DFT-LDA predicts that a two-dimensional (2D) nanosheet of Sn$_{3}$S$_{4}$Se$_{2}$ (R3, no. 146) (3-layer slab) has an electron effective mass of 0.46 m_e.
DFT (PBEsol) gives the (101) facet of Ti$_{3}$MoCu$_{2}$ (P4/mmm, no. 123) (thickness t = 11.8 Å) a surface energy of 2.48 J/m2.
r2SCAN meta-GGA predicts that the (100) surface of RhPt8Pd2 (C2/m) (6.8 Å film) has a work function of 5.01 eV.
vdW-DF-cx predicts that the (010) facet of Sr$_{2}$ZnNBi (P2$_{1}$/m, no. 11) (thickness t = 6.3 Å) has a theoretical band gap of 0.71 eV.
PET-OMat-S (machine-learned potential) gives a zinc dopant on a silver site (ZnAg) in chalcopyrite silver aluminum telluride (substituted fraction x = 1/8) a substitution energy of 0.21 eV.
DD-r2SCANH predicts that a neutral native oxygen interstitial (O$_{\mathrm{i}}$) in Hg$_{2}$Zn$_{2}$OF$_{6}$ (Fd$\bar{3}$m, no. 227) (simulation box of 44 atoms) has a theoretical widest gap near the Fermi level of 3.604 eV and a theoretical gap between filled and empty levels of 3.604 eV.
r2SCAN+SOC gives Ta$_{3}$W$_{2}$Mo (P3m1, no. 156) (remark: doubtful: it includes the strain energy of another functional's geometry) a formation energy of -0.07 eV/atom.
r2SCAN+D3(BJ)-ATM gives a neutral Ti-on-Nb antisite (4-fold site) in ZnTiNb2O8 (P2) (24-atom cell) a net spin moment of the cell of 1 μB.
r2SCAN meta-GGA gives a neutral barium-site vacancy (VBa) (next to 2 Rh) in Ba$_{5}$RhAu$_{2}$ (Pbam, no. 55) (32-atom supercell, referenced to the pure elements) a formation energy of 1.53 eV.
SCAN predicts that a silicon dopant on a germanium site (SiGe) in La$_{4}$Ge$_{3}$ (I$\bar{4}$3d, no. 220) (substituted fraction x = 1/12) (remark: doubtful: it includes the strain energy of another functional's geometry) has a substitution energy of 0.46 eV.
DFT (PBEsol) predicts that cesium tin fluoride (CsSnF$_{3}$) (Pnma, no. 62) (remark: doubtful: this method may have relaxed the cell to another structure than the given one) has a lattice constant a of 6.751 Å, a lattice constant b of 4.509 Å, a lattice constant c of 14.44 Å, a density of 4.665 g/cm³, a mean distance to the nearest neighbour of 2.283 Å and a shortest distance between two atoms of 2.052 Å.
r2SCAN+rVV10+SOC gives a scandium dopant on a titanium site (ScTi) in TiRu$_{2}$Ni$_{2}$Al$_{3}$ (Cm, no. 8) (substituted fraction x = 1/4) a density of states within about 0.4 eV of the Fermi level of 0.408 states/eV per atom.
r2SCAN meta-GGA gives Co$_{3}$Ni$_{8}$ (C2/m, no. 12) a volume of 10.6 Å³/atom.
PBEsol+D3(BJ) gives ordered AlP$_{0.5}$As$_{0.5}$ (R$\bar{3}$m, no. 166) a density of states within about 0.4 eV of the Fermi level of 0.333 states/eV per atom.
r2SCAN meta-GGA gives the (100) surface of ScPtIn2 (I4/mmm) (11.2 Å film) a density of states within about 0.2 eV of the Fermi level of 0.509 states/eV per atom.
HSE06 hybrid DFT gives the (001) surface of GeO2 (C2/m) (10.6 Å film) a theoretical band gap of 4.62 eV. Experimentally, bulk GeO2 (rutile, P42/mnm) has a band gap of 4.68 eV (10 K, optical absorption).
DFT (PBEsol) predicts that Sr4ZnIn3 (P4/mmm) has a volume of 31.1 Å³/atom.
r2SCAN meta-GGA gives a manganese dopant on a palladium site (MnPd) in Pd$_{2}$NiTe$_{4}$ (C2/m, no. 12) (substituted fraction x = 1/8) a lattice constant a of 12.99 Å, a lattice constant b of 4.109 Å, a lattice constant c of 6.973 Å, a mean distance from the doped site to its 7 nearest neighbours of 2.791 Å and a change in volume per atom of 0.695 %.
vdW-DF-C09 gives a neutral O interstitial in RuRh4 (C2/m) (30-atom cell, Rh-rich) (remark: doubtful: it includes the strain energy of another functional's geometry) a formation energy of 0.86 eV.
HSE03 gives the (010) surface of CsCl2 (C2/m) (7.1 Å film) (remark: doubtful: it includes the strain energy of another functional's geometry) a surface energy of 0.27 J/m2.
r2SCAN meta-GGA gives the (100) facet of Ni$_{3}$Ge (Pmmn, no. 59) (thickness t = 8.1 Å) a surface energy of 1.72 J/m2.
rev-vdW-DF2 predicts that the (010) facet of Rb$_{2}$AgNbS$_{4}$ (Fddd, no. 70) (thickness t = 10.1 Å) (remark: doubtful: it includes the strain energy of another functional's geometry) has a surface energy of 0.32 J/m2.
r2SCAN meta-GGA predicts that the (100) facet of Ag$_{8}$Sn$_{3}$ (C2/m, no. 12) (thickness t = 4.5 Å) has a mean distance to the nearest neighbour of 2.795 Å, a distance between the film's outermost nuclei of 3.136 Å and a shortest distance between two atoms of 2.746 Å.
r2SCAN+SOC gives the (11$\bar{2}$0) facet of lanthanum platinum bismuthide (LaPtBi) (P6$_{3}$mc, no. 186) (thickness t = 9.4 Å) (remark: doubtful: it includes the strain energy of another functional's geometry) a surface energy of 0.84 J/m2.
r2SCAN meta-GGA gives Sn11Si (C2) a formation energy of 0.13 eV/atom.
r2SCAN meta-GGA predicts that a tellurium dopant on a silicon site (TeSi) in chalcopyrite magnesium silicon arsenide (substituted fraction x = 1/8) has a lattice constant a of 5.940 Å, a lattice constant c of 10.97 Å, a mean distance from the doped site to its 4 nearest neighbours of 2.775 Å and a change in volume per atom of 3.449 %.
HSE06 hybrid DFT gives a gold dopant on a platinum site (AuPt) (next to 8 Al, 1 Cu, 4 Ni and 1 Pt) in Pt$_{2}$Ni$_{3}$CuAl$_{6}$ (Cm, no. 8) (substituted fraction x = 1/6) a density of states within about 0.4 eV of the Fermi level of 0.208 states/eV per atom.
PBEsol+DMFT gives a zinc dopant on an indium site (ZnIn) in Fe$_{7}$InN$_{2}$ (Fm$\bar{3}$m, no. 225) (substituted fraction x = 1/4) a largest lasting moment of a d shell in the paramagnet of 2.787 μB and a largest instantaneous moment of a d shell of 2.931 μB.
r2SCAN meta-GGA gives the (11$\bar{2}$0) facet of Rh$_{2}$Co$_{5}$ (R$\bar{3}$m, no. 166) (thickness t = 3.8 Å) a magnetic moment of 1.74 μB/atom.
r2SCAN+rVV10 predicts that WCo$_{5}$Pt$_{6}$ (Cmmm, no. 65) has a formation energy of -0.16 eV/atom.
DFT (PBEsol) predicts that the (100) facet of Cs$_{2}$Te$_{3}$ (Immm, no. 71) (thickness t = 8.8 Å) has an ionization potential of 3.37 eV.
r2SCAN+D3(BJ)-ATM predicts that the (110) facet of Mg$_{2}$Y$_{3}$In (P4/mmm, no. 123) (thickness t = 10.6 Å) has a surface energy of 1.17 J/m2.